Simulation summary

ordered Mg0.5Cd0.5CuO2 (#6)
functional: GGA-PBE
ΔEf: -1.1 eV/atom

tetragonal strontium titanium oxide, biaxially strained by -3.6% in the (001) plane, cell otherwise fixed
functional: GGA-PBE
nearest-neighbor distance averaged over all atoms: 2.055 Å
shortest Sr nearest-neighbour distance: 2.551 Å
longest Sr bond length in the first coordination shell: 2.940 Å

Mo-Co-Ni compound Mo4CoNi (#166), external pressure of 1.5 GPa
functional: GGA-PBE
volume per atom: 15 Å^3/atom

NiAs-type molybdenum mononitride (#194)
functional: r²SCAN
remark: doubtful
average Fermi velocity: 3.433 10⁵ m/s

In9Ga3Se6TeS5 (P31m)
functional: PBEsol+D3(BJ)
hole conductivity effective mass (directional harmonic mean): 0.188 m₀

MnVAs2Br2 (Pm), +4.5% shear strain between [010] and [001]
functional: GGA-PBEsol
nearest-neighbor distance averaged over all atoms: 2.433 Å
shortest As nearest-neighbour distance: 2.374 Å
longest As bond length in the first coordination shell: 2.438 Å

Ge3C (#156)
functional: GGA-PBEsol
DOS near EF (about ±0.2 eV): 0.167 states/eV per atom

Co-Pd compound CoPd (#123)
functional: GGA-PBE
DOS near EF (about ±0.4 eV): 1.262 states/eV per atom
spin polarisation of the electronic states near the Fermi level: -75.45 %
maximum local spin moment: 1.904 μB
total energy with respect to the R-3m-ordered phase: -22.69 meV/atom
experimental value: CoPd (alloy, Fm-3m): ordered moment 2 μB (for Co, neutron diffuse scattering)

indium aluminum oxide (InAlO3) (#194), (0001) in-plane biaxial strain of -2%
functional: GGA-PBEsol
hole conductivity effective mass (directional harmonic mean): 1.586 m₀
E_strain: 9.646 meV/atom
average in-plane stress (σxx + σyy)/2 (tensile > 0): -7.338 GPa

tungsten zirconium sulfide (W3ZrS8) (#187)
functional: PBE+D3(BJ)
DOS near EF (about ±0.4 eV): 0.125 states/eV per atom

Co-Pd compound Co2Pd (#63), FM spin arrangement
functional: GGA-PBEsol
calculated energy band gap: 0.0 eV

Co4Pd (Cmcm), +1.5% uniaxial strain along [100]
functional: GGA-PBE
total magnetic moment per atom: 1.5 Bohr magnetons per atom